First-principles data

Formula; Symmetry; Case; Functional; Remark; Result; lab value
copper diphosphide; P2₁/c; (010)-plane biaxial strain: +1%, cell clamped out of plane; DFT-PBE; -; E_strain 1.496 meV/atom; -
Pb₂ZrSnO₆ (lead zirconium tin oxide); I4mm; -; DFT-PBEsol; -; computed min. direct gap 2.608 eV; -
fcc titanium; -; -; PET-OMat-S (machine-learned potential); -; volume 17.2 Å3/atom; Ti (P63/mmc): volume = 17.64 Å³/atom (diffraction)
ordered Ge₀.₅Si₀.₅O₂; Cmmm; -; DFT-PBE; without LO-TO splitting; maximum zone-center phonon frequency (no LO-TO splitting) 846 cm^-1; -
ordered Ga₀.₆₂₅Al₀.₃₇₅Se; P3m1; (0001)-plane biaxial strain: +2%, cell clamped out of plane; r2SCAN+rVV10; -; CBM effective mass 0.54 m_e; -
SrCdPF; P4/nmm; -; B3LYP; -; computed energy band gap 2.51 eV; -
ordered SnS₁.₅Se₀.₅; Pmc2₁; +1.2% strain applied along the [010] axis; HSE06@PBE; -; computed min. direct gap 1.565 eV; -
Fe3Zn; Pm-3m; on the lattice of Fe3Ag; PET-OMat-S (machine-learned potential); -; K_0 133 GPa; -
BaPbZr₂O₆ (barium lead zirconium oxide); Amm2; at 12 GPa; DFT-r2SCAN; doubtful; "minimum first-shell distance around Pb 2.382 Å; maximum first-shell Pb–neighbour separation r_max 2.382 Å"; -
Sn₂WSiO₈; R3m; -; DFT-r2SCAN; -; computed min. direct gap 2.628 eV; -
BaAg₂GeS₄; I4̄2m; -; LAK; -; volume 25.0 Å3/atom; volume = 23.36 Å³/atom (diffraction)
In₄P₃N; P4̄3m; -; DFT-PBE; doubtful; mean density of states in a window of roughly ±0.2 eV centred on E_F 0.031 states/eV per atom; -
TiHfCN; R3m; -; DFT-PBEsol; -; volume 10.8 Å3/atom; -
CsSnI₂Br; P4/mmm; +2.4% equibiaxial strain in (001); revPBE; without LO-TO splitting; maximum zone-center phonon frequency (no LO-TO splitting) 38 cm^-1; -
MnFePdNi5; Amm2; -2.4% uniaxial strain along [010]; DFT-PBE; -; "lattice parameter a 3.647 Å; length of lattice vector b 7.068 Å; c-axis length 7.342 Å; D_calc 8.962 g/cm3; nearest-neighbor distance averaged over all atoms 2.489 Å; minimum first-shell distance around Fe 2.456 Å"; -
ordered W₀.₅Mo₀.₅O₃; P4/n; -2.25% strain applied along the [100] axis; HSE06@PBE; -; computed energy band gap 2.47 eV; -
LaSb2As3; P-6m2; +1.5% biaxial strain in the (10-10) plane, other dimensions held; DFT-r2SCAN; -; "mean density of states in a window of roughly ±0.2 eV centred on E_F 0.277 states/eV per atom; E_strain 5.373 meV/atom; average in-plane stress (σ_xx + σ_yy)/2 (tensile > 0) 2.209 GPa"; -
RbMnTe₂ (rubidium manganese telluride); I4̄m2; (100)-plane biaxial strain: +3%, cell clamped out of plane; DFT-PBE; -; computed energy band gap 0.00 eV; -
rhombohedral yttrium oxyfluoride; -; (0001)-plane biaxial strain: +2.4%, cell clamped out of plane; DFT-PBEsol; doubtful; E_strain 11.61 meV/atom; -
NaYbTe₂ (sodium ytterbium telluride); R3̄m; -; mBJ+SOC; -; CBM effective mass 0.47 m_e; -
ordered Sc₀.₅In₀.₅N; R3̄m; -; SCAN; -; volume 12.0 Å3/atom; -
lithium hydroxide; P4/nmm; -0.75% strain applied along the [100] axis; PBE+D3(BJ); -; computed energy band gap 4.38 eV; -
Ga₃B₃N₅P; P3m1; -; PET-OMat-S (machine-learned potential); doubtful: it includes the strain energy of another functional's geometry; formation energy from the elements -0.36 eV/atom; -
hafnium diselenide; -; two-dimensional crystal, in-plane uniaxial ε = +2.4%, ⊥ shortest lattice translation; DFT-PBE; without LO-TO splitting; maximum zone-center phonon frequency (no LO-TO splitting) 218 cm^-1; -